Simulation summary

PBE+SOC gives LiScTe2 (R3m) a theoretical E_gap of 1.02 eV.

GGA-PBEsol predicts that an InGaPSb(11-20) slab (P3m1) (slab thickness = 8.4 Å) has a theoretical E_gap of 0.93 eV.

HSE gives a sheet of Bi4S3Te3 (C2/m) (2 layers) a theoretical E_gap of 0.47 eV. Experimentally, bulk Bi2Te1.5S1.5 (alloy, R-3m) has a band gap of 0.2 eV (ARPES at 10-80 K).

HSE predicts that an ordered AlP0.8As0.2(11-20) slab (R3m) (slab thickness = 7.8 Å) has a theoretical E_gap of 2.04 eV.